Simulation summary

formula  space group  system  method  remark  result  experimental value
BiF2Cl  Cmcm  (001) surface, 10.8 Å film  GGA-PBEsol  -  calculated Eg^dir 3.557 eV  -
Na2KCsTe2  P-3m1, #164  -  HSE12  -  calculated Eg^dir 2.980 eV  -
CuBaSb  P6_3/mmc, #194  (11-20) face, 9.1 Å film  WC  -  calculated Eg^dir 0.555 eV  -
Al2Si2P3Br3  P31m, #157  2D form, 1 layer  sX-LDA  -  calculated Eg^dir 2.884 eV  -
Pt4HfS4Se6  C2/m, #12  2D form, 2 layers  N12  -  calculated Eg^dir 0.865 eV  -
AgAsO3  R-3, #148  (10-11) face, 12.4 Å film  LDA  -  calculated Eg^dir 0.824 eV  -
ZnSnSSe  P3m1, #156  -  HISS  -  calculated Eg^dir 2.029 eV; directionally averaged hole effective mass (harmonic mean) 0.411 mₑ  -
CdPbBr2I2  C2/m, #12  2D form, 4 layers  HSE06+D3(BJ)  -  calculated Eg^dir 3.626 eV; directionally averaged hole effective mass (harmonic mean) 0.693 mₑ  -
Al2SSe2  Imm2  -  r²SCAN  -  calculated Eg^dir 2.744 eV  -
Li2CeN2  P-3m1  (10-11) surface, 10.7 Å film  HSE06  -  calculated Eg^dir 2.766 eV  -
TaYN2O  Pmc2_1, #26  (110) face, 12.5 Å film  r²SCAN  -  calculated Eg^dir 2.779 eV  bulk TaYN2O (alloy, Pnma): band gap 2.1 eV (diffuse reflectance)
Cd3Mg2S5  Imm2, #44  (010) face, 10.2 Å film  r²SCAN  -  calculated Eg^dir 2.403 eV  -
HgTi2Br4  C2/m, #12  -  HISS  -  calculated Eg^dir 0.688 eV; directionally averaged hole effective mass (harmonic mean) 0.954 mₑ  -
Sn2SiGe3  I-4m2, #119  -  HSE06  -  calculated Eg^dir 0.387 eV  -
PbRb2O3  Pnma, #62  (100) face, 9.1 Å film  HSE03  -  calculated Eg^dir 1.511 eV  -
AgCs2Cl7  I4/mmm, #139  (010) face, 7.6 Å film  r²SCAN  -  calculated Eg^dir 1.174 eV  -
LiC2HO2  P-1, #2  (110) face, 8.9 Å film  mTASK  -  calculated Eg^dir 4.166 eV  -
VNICl3  P-1  -  HISS  -  calculated Eg^dir 3.059 eV  -
LuKO2  P6_3/mmc, #194  (11-20) face, 8.4 Å film  HISS+SOC  -  calculated Eg^dir 3.488 eV  -
LiKS  P6_3/mmc, #194  -  BEEF-vdW  -  calculated Eg^dir 2.766 eV  -
Pb2SeTe  Pmn2_1, #31  -  HSE06  -  calculated Eg^dir 0.989 eV  PbSe0.5Te0.5 (alloy, Fm-3m): band gap 0.3 eV (300 K, optical gap)
BaLi2As2  I4/mmm, #139  (100) face, 6.7 Å film  TM  -  calculated Eg^dir 0.307 eV  -
SnAg2Se3  Imm2, #44  (010) face, 6.3 Å film  GGA-PBEsol  doubtful: the gap is so narrow that the bands may be crossed or inverted  calculated Eg^dir 0.085 eV  -
GaTeSiAs  P3m1, #156  2D form, 2 layers  HSE06+D3  doubtful  calculated Eg^dir 1.518 eV  -
ScGaO3  P63/mmc  -  HSE06  -  calculated Eg^dir 3.818 eV  -
Bi2CaO4  R-3m, #166  2D form, 1 layer  mBEEF  -  calculated Eg^dir 3.566 eV  -
paratellurite (TeO2)  -  (101) face, 8.1 Å film  WC  -  calculated Eg^dir 2.165 eV  bulk TeO2 (alpha-TeO2 (paratellurite), P41212): smallest direct gap 3.79 eV (powder, diffuse reflectance spectroscopy)
SrHN  I4mm, #107  (110) face, 15.9 Å film  r2SCAN+SOC  -  calculated Eg^dir 1.376 eV  -
Bi2Sb3GaTe9  Cm, #8  2D form, 2 layers  HSE06+D3(BJ)  -  calculated Eg^dir 0.643 eV  -
YbBr2  Pnnm, #58  (010) face, 6.8 Å film  GGA-PBEsol  4f levels left out  calculated Eg^dir 4.576 eV  -
RhAsP  P2_1, #4  -  TASK  -  calculated Eg^dir 0.727 eV  -
Ga5P2As2Sb  C2, #5  (100) face, 17.9 Å film  GGA-PBEsol  -  calculated Eg^dir 1.071 eV  -